Calculated properties

Calculations on YRu2P2 (#139) with r²SCAN yield a heat of formation of -1.13 eV atom⁻¹.

Calculations on Ag7Al7TcHF32 (#1) with r²SCAN yield a heat of formation of -2.83 eV atom⁻¹.

Measurements on V2O5 (Pmmn) find a formation enthalpy of -373 kcal/mol (298 K). Calculations on V2O5 (#8) with r²SCAN+U+rVV10 yield a heat of formation of -2.23 eV atom⁻¹.

Calculations on La3MgO (Pm-3m) with r²SCAN+rVV10 yield a heat of formation of -1.34 eV atom⁻¹.

With r²SCAN, we obtain for In5As3P2 (#44) a heat of formation of -0.38 eV atom⁻¹.

With r²SCAN, we obtain for Cu3Mg8SbO12 (#162) a heat of formation of -2.30 eV atom⁻¹.

With r²SCAN+rVV10, we obtain for SbAs2I9 (#143) a heat of formation of -0.24 eV atom⁻¹.

Calculations on Ti2TaP6TeO24 (R3) with r²SCANh yield a heat of formation of -2.51 eV atom⁻¹.

With PBEsol, we obtain for NdNiGe (#62) a heat of formation of -0.73 eV atom⁻¹.

With r²SCAN, we obtain for Mg9Sb2PN3 (P4/mmm) a heat of formation of -0.79 eV atom⁻¹.

With r²SCAN, we obtain for MnAl2As3 (#160) a heat of formation of -0.41 eV atom⁻¹.

With r²SCAN, we obtain for FeB2 (P21/m) a heat of formation of -0.13 eV atom⁻¹.

With HSE06, we obtain for Cd2SiO4 (#148) a heat of formation of -1.89 eV atom⁻¹.

With r²SCAN, we obtain for Sr15GeO16 (#160) a heat of formation of -2.85 eV atom⁻¹.

Calculations on Co5Ir2Pd8 (#87) with r²SCAN yield a heat of formation of 0.02 eV atom⁻¹.

With r²SCAN+rVV10, we obtain for Be3Ge2SiAs6 (#33) a heat of formation of -0.25 eV atom⁻¹.

With r²SCAN+rVV10, we obtain for MgBe2S3 (#36) a heat of formation of -1.34 eV atom⁻¹.

In the lab, NaAlO2 (Pna21) shows a formation enthalpy of -1137.3 kJ/mol (298 K). Calculations on NaAlO2 (#33) with HSE06 yield a heat of formation of -2.67 eV atom⁻¹.

With r²SCAN, we obtain for LaPaO4 (#227) a heat of formation of -3.97 eV atom⁻¹.

Calculations on Li2Ge3Te2O13 (#147) with r²SCAN yield a heat of formation of -1.54 eV atom⁻¹.

Calculations on FrRbS (#189) with rev-vdW-DF2 yield a heat of formation of -1.06 eV atom⁻¹.

With r²SCANh, we obtain for Mg16Sb8N23H (#1) a heat of formation of -0.50 eV atom⁻¹.

With r²SCANh, we obtain for Zn7Be24SiTe32 (P-43m) a heat of formation of -0.46 eV atom⁻¹.

Calculations on PbLu2S4 (Pnma) with r²SCAN+rVV10 yield a heat of formation of -1.88 eV atom⁻¹.

Calculations on Ba3Ta4O12 (#123) with r²SCAN yield a heat of formation of -3.19 eV atom⁻¹.

With r²SCAN+rVV10, we obtain for Sc3Zr6Ga2Ge6Te (#115) a heat of formation of -0.93 eV atom⁻¹.

With r²SCANh, we obtain for Ba14AcBi7In6O42 (#148) a heat of formation of -2.18 eV atom⁻¹.

When Co2VGa (Fm-3m) is measured, the formation enthalpy is -113 kJ/mol, or -0.294 eV per atom (at 298 K, by direct synthesis calorimetry). With r²SCAN, we obtain for Heusler Co2VGa a heat of formation of -0.32 eV atom⁻¹.

Calculations on ZrNb6Al5 (P6/mmm) with r²SCAN yield a heat of formation of -0.23 eV atom⁻¹.

With r²SCAN, we obtain for NaLa3SiSe3 (#214) a heat of formation of -1.79 eV atom⁻¹.

With r²SCAN, we obtain for type-I clathrate Ge (#223) a heat of formation of 0.05 eV atom⁻¹.

Experimentally, Gd2O3 (phase not stated) has a formation enthalpy of -1816 kJ/mol (from heat of combustion of Gd metal, per Gd atom). With r²SCAN, we obtain for Gd2O3 (#186) a heat of formation of -3.62 eV atom⁻¹.